First-principles data

Calculations on LaOI (space group P4/nmm, No. 129) with PBEsol yield a volume of 25.9 Å³/atom. In the lab, LaOI (P4/nmm) shows a volume of 26.12 Å³/atom (diffraction).
Calculations on CoPdCuIn (space group F-43m, No. 216) with LDA (remark: doubtful) yield a net moment of 0.16 μB/atom.
With PBEsol, we obtain for PbBiO2Cl (space group Cmcm, No. 63) (under biaxial strain of -1% in the (100) plane) a lowest optical phonon at the zone centre (negative if imaginary) of 70.13 cm⁻¹, a mean electronic relative permittivity of 6.047 and a long-wavelength refractive index (mean over directions) of 2.459.
Calculations on CaPdBr6 (space group R-3, No. 148) with RPBE (remark: doubtful) yield a mean electron mass of 3.04 m_e.
With PBEsol, we obtain for zinc-blende ZnSe (space group F-43m, No. 216) (under biaxial strain of +1.2% in the (001) plane) a hole mass (harmonic mean over directions) of 0.221 m_e, an energy relative to the unstrained cell of 1.427 meV/atom and a mean in-plane stress, positive in tension of 0.910 GPa. Experiment gives unstrained ZnSe (zincblende, F-43m) a hole mass of 0.6 m_e.
Calculations on Mg2Cd4Se3Te3 (space group P3m1, No. 156) (uniaxially strained by -2.4% along [11-20]) with PBEsol yield a hole mass (harmonic mean over directions) of 0.215 m_e, an energy relative to the unstrained cell of 2.353 meV/atom and a uniaxial stress, positive in tension of -0.989 GPa.
Calculations on TiCrWN3 (space group P3m1, No. 156) (at 6 GPa) with PBEsol yield a density of states within about 0.2 eV of the Fermi level of 0.407 states/eV per atom, a spin polarisation near the Fermi level of -21.10 % and a largest spin moment on one atom of 2.011 μB.
Calculations on Ga4TeSe3 (space group P3m1, No. 156) with PBE+D3(BJ) yield a hole mass (harmonic mean over directions) of 0.145 m_e, a shear modulus (Hill average) of 19.67 GPa, a Young's modulus (Hill average) of 48.56 GPa, an elastic constant C11 of 87.15 GPa and an elastic constant C12 of 22.92 GPa.
With MACE-MPA-0 (machine-learned potential), we obtain for orthorhombic CaBr2 (under biaxial strain of +1.2% in the (100) plane) (remark: without LO-TO splitting) a top optical phonon of 193 cm-1.
With PBEsol, we obtain for cubic SrZrO3 (5 GPa, initial space group Pm-3m) a calculated band gap of 3.37 eV.
With PBEsol, we obtain for SrBiO2I (space group Cmcm, No. 63) (uniaxially strained by -0.5% along [100]) a mean electron mass of 0.53 m_e.
Calculations on Co (space group Fm-3m, No. 225) with vdW-DF yield a bulk modulus of 180 GPa. Experimentally, it has a bulk modulus of 187 GPa (fcc).
With PBE+U, we obtain for KGd3F10 (space group Fm-3m, No. 225) a largest spin moment on one atom of 6.840 μB.
With HSE06, we obtain for Ge3SSe2 (space group Immm, No. 71) a calculated band gap of 0.00 eV.
Calculations on GeSi7 (space group Pm, No. 6) (uniaxially strained by +2.4% along [001]) with r²SCAN (remark: without LO-TO splitting) yield a top optical phonon of 502 cm-1.
Calculations on cubic K3Sb (space group Fm-3m, No. 225) with HSEsol yield a calculated smallest direct gap of 1.464 eV. In the lab, it shows a band gap of 1.4 eV (cubic, p-type).